delafossite cuprous aluminate (R-3m, No. 166)
functional: PET-OMat-S+D3(BJ) (machine-learned potential)
cell volume per atom: 9.9 A^3/atom
experiment: volume = 10.04 Å³/atom (diffraction)

chalcopyrite cadmium silicon arsenide
functional: MACE-MPA-0 (machine-learned potential)
remark: without LO-TO splitting
highest optical phonon frequency at Γ: 340 cm⁻¹

LaIn2 (Imma)
functional: r2SCAN meta-GGA
electron-phonon coupling parameter: 0.581
electron mean free path (EMFP) at 300 K: 3.034 nm

La2RuPd (P4/mmm)
functional: DFT (PBEsol)
mean density of states in a window of roughly ±0.2 eV centred on EF: 0.335 states/eV per atom
free-carrier plasma energy averaged over all directions: 3.356 eV
intraband plasma energy for polarisation parallel to the basal plane: 3.368 eV
Drude plasma energy ħω_p along the c axis: 3.334 eV
ρ × λ (directional average): 27.20 10⁻¹⁶ Ω m²
basal-plane ρλ: 27.56 10⁻¹⁶ Ω m²